Calculated properties

Compound  Space group  System  Method  Remark  Result  expt.
orthorhombic MoK$_2$O$_3$F$_2$  Pna2$_1$  -  r²SCAN  without LO-TO splitting  ω$_{max}$(Γ) 937 cm⁻¹  -
BaLaOs2N4  I4/mmm  -  r²SCAN  -  calculated bandgap 0.00 eV  -
tetragonal Ru$_4$MgSi$_3$  P4/mmm  -  r²SCAN  -  calculated bandgap 0.00 eV  -
trigonal Cd$_2$CaP$_2$  P-3m1  -  r²SCAN  -  ω$_{max}$(Γ) without LO-TO splitting 256 cm⁻¹; lowest optical phonon frequency 77 cm⁻¹; vibrational frequency of calcium moving in phase with its own copies 156 cm⁻¹  -
Ti3VSn2N2  P3m1  -  phonons alone in PBEsol, at 300 K  -  electron λ$_{mfp}$(300 K) 6.0 nm  -
rhombohedral Ac$_2$GeI$_2$  R-3m  -  r2SCAN+D4  -  DOS effective mass of electrons m$_{de}$ 2.58 m_0; smallest splitting between the lowest and next conduction bands near the conduction band minimum 1.91 eV; effective electron mass m$_n$* in the direction of lowest mass 0.33 m_0; interband spacing to the next-higher band at the electron band edge 2.26 eV; DOS effective mass m$_d$* for holes 4.65 m_0; minimum splitting between the top two valence bands near the VBM 0.00 eV  -
rhombohedral Bi$_2$Y$_3$NaTe$_2$  R-3m  -  r2SCAN+rVV10  -  magnetization M 0.00 Bohr magnetons per atom  -
tetragonal AlGaNa$_2$Si$_2$O$_8$  P-4  -  HSE06  -  calculated bandgap 6.35 eV  -
rhombohedral Ga$_2$LiSbO$_6$  R3  -  r²SCAN  -  hole effective mass in the heaviest direction 2.97 m_0; energy separation to the next band at the valence band maximum 0.16 eV; smallest splitting between the lowest and next conduction bands near the conduction band minimum 3.94 eV; minimum splitting between the top two valence bands near the VBM 0.02 eV  -
tetragonal Be$_3$Cu  I4/mmm  -  r²SCAN  -  mass per unit volume 4.28 g/cm³; E$_{coh}$ 3.88 eV atom⁻¹; D(E$_F$) 0.156 per eV per atom  -
hexagonal Zr$_4$P$_3$Te  P6$_3$/mmc  -  r²SCAN  -  solar absorptivity of a planar surface 42 %; quasi-static Q$_{LSPR}$ (−ε$_1$/ε$_2$) at 633 nm 0.36; 633 nm reflectivity 61 %; ΔR between polarizations at 633 nm 6 points; middle principal plasma frequency normalised by the highest 1  -
orthorhombic ZrPbS$_3$  Pnma  element: S  r2SCAN, with a core hole  -  average S 2p3/2 binding energy (core-hole method) 160.29 eV; range of S 2p3/2 core-level binding energies across sites 0.00 eV  -
rhombohedral Mn$_3$GeTe$_4$  R-3m  -  r2SCAN+rVV10  -  DOS effective mass of electrons m$_{de}$ 2.65 m_0; effective electron mass m$_n$* in the direction of lowest mass 0.71 m_0; heaviest principal electron mass 4.89 m_0; interband spacing to the next-higher band at the electron band edge 0.08 eV; DOS effective mass m$_d$* for holes 1.14 m_0; m$_h$* along the lightest direction 0.36 m_0  -
triclinic Nb$_3$Sn$_4$ScO$_{13}$  P1  -  r²SCAN  -  calculated direct band gap 2.02 eV  -
I-copper tungsten selenide  -  -  r²SCAN  -  r2SCAN electronic dielectric constant 6.60  -
CaPO3F  C2/m  -  r²SCAN  -  average volume per atom 13.1 A^3/atom  -
orthorhombic Pb$_5$Sr$_3$TeBr$_{14}$  Imm2  -  HSE06+D3  -  enthalpy of formation -1.46 eV atom⁻¹  -
orthorhombic ZnPbGeSe$_4$  I222  -  r²SCAN  -  mass per unit volume 5.91 g/cm³; ΔE vs. competing phases 45 meV per atom; E$_{coh}$ 3.14 eV atom⁻¹  -
tetragonal IrLi$_4$H$_4$  I4/m  -  r2SCAN+rVV10  -  enthalpy of formation -0.45 eV atom⁻¹  -
rhombohedral Sc$_2$Cs$_3$Cl$_9$  R-3c  -  r2SCAN+rVV10  -  average volume per atom 29.2 A^3/atom  volume 30.13 Å³/atom (diffraction)
hexagonal AlGaY$_4$Si$_6$  P-6m2  -  linear response in r2SCAN  -  λ 0.87  -
rhombohedral PbNaF$_3$  R3c  -  G0W0@r2SCAN (with r2SCAN's spin-orbit coupling added)  -  calculated lowest direct G₀W₀ quasiparticle gap including SOC 7.08 eV; calculated minimum direct gap minus fundamental gap from G0W0 with spin-orbit coupling 0.04 eV  -
trigonal antimony selenoiodide  P3m1  carriers: electrons  a thermal average over PBEsol's bands (fitted to HSE06's, with spin-orbit coupling)  -  HSE06 conductivity effective mass of electrons 0.509 m_0  -
tetragonal Y$_2$SiS  I4$_1$/amd  -  isotropic Eliashberg theory in r2SCAN  -  isotropic Eliashberg T$_c$ (r2SCAN) 0.0 K  -